First-principles data

As measured, unstrained CuZn (Pm-3m) has a volume of 12.77 Å³/atom (diffraction). At the r²SCAN level, β-brass (CuZn) in Pm-3m (-1.2% biaxial strain in the (110) plane) shows an average volume per atom of 12 Å³/atom.

At the CHGNet 0.3.0 (machine-learned potential) level, orthorhombic AuSbSSe in Amm2 (at 0.5 gigapascals) shows an average volume per atom of 22 Å³/atom.

According to LDA, GeIn2Sb2Te7 in P3m1 has an average volume per atom of 29 Å³/atom.

At the PBE level, tetragonal CaPd2Ge2 in I4/mmm shows an average volume per atom of 19 Å³/atom.

Experimentally, Cu (Fm-3m) at ambient pressure has a volume of 11.60 Å³/atom (diffraction). At the PBE level, hcp Cu in P63/mmc (at 6 GPa) shows an average volume per atom of 11 Å³/atom.

Experimentally, unstrained PbBr2 (Pnma) has a volume of 30.34 Å³/atom (diffraction). According to LDA, orthorhombic lead bromide in Cmce (-1% (001) biaxial strain) has an average volume per atom of 33 Å³/atom.

At the PBE+D3(BJ) level, tetragonal HfSn3Se8 in P-4m2 (at 2 gigapascals) shows an average volume per atom of 25 Å³/atom.

At the CHGNet 0.3.0 (machine-learned potential) level, MnFe3Ni4 in P2/m (-0.75% biaxial strain in the (001) plane) shows an average volume per atom of 11 Å³/atom.